Within GFN1-xTB (tight binding), AlGa₅As₆ [Cm, no. 8] (+1.5% (001) biaxial strain) is found to have a V/N of 24.1 Å³/atom.

Within GGA-PBE, W₄VSi₁₀ [I4/mmm, no. 139] (at 6 GPa) is found to have a unit cell dimension a of 3.179 Å, a unit cell dimension c of 38.98 Å, a calculated density of 8.996 g/cm3, a mean distance to the closest neighbouring atom of 2.562 Å, a smallest first-neighbour distance of tungsten of 2.587 Å and a d_max from W to its first coordination shell of 2.645 Å.

Within DFT-LDA, In2Ga5As7 [R3m] (-1% biaxial strain in the (0001) plane) is found to have a V/N of 23.4 Å³/atom.

Within rVV10, MoSe₃ [P2₁/m, no. 11] is found to have a calculated density of 4.973 g/cm3, a mean distance to the closest neighbouring atom of 2.361 Å, a unit cell dimension a of 6.603 Å, a cell parameter along the b axis of 4.666 Å, a unit cell dimension c of 7.582 Å and an interaxial angle β in the conventional cell of 107.9 deg.

InGa₃Sb₄ [R3m, no. 160] was studied in GGA-PBEsol (remark: doubtful: the cell isn't fully relaxed), where its wavenumber of the lowest-lying optical phonon at the Brillouin zone centre (negative if imaginary) equals 34.25 cm-1.

SnMn₆Ge [P4/mmm, no. 123] (uniaxial strain ∥ [100]: +1.5%, transverse dimensions constant) was studied in GGA-PBE (remark: not the ground state), where its density of states N(E) averaged over approximately EF ± 0.2 eV equals 1.044 states/eV per atom, its DOS spin polarization near EF equals -9.23 %, its largest single-site spin moment (m_max) equals 2.260 Bohr magnetons, its energy relative to the unstrained structure equals 1.763 meV atom⁻¹ and its σ_uniaxial (tensile > 0) equals 3.282 GPa.

Within GGA-PBE, Pd₂Pt [Fmmm, no. 69] is found to have a V/N of 15.4 Å³/atom.

When unstrained HgCsCl3 (Pm-3m) is measured, the volume is 32.20 Å³/atom (diffraction). cubic HgCsCl₃ [Pm3̄m, no. 221] (uniaxial strain ε = -1.5% along [110]) was studied in MACE-MPA-0 (machine-learned potential), where its V/N equals 31.4 Å³/atom.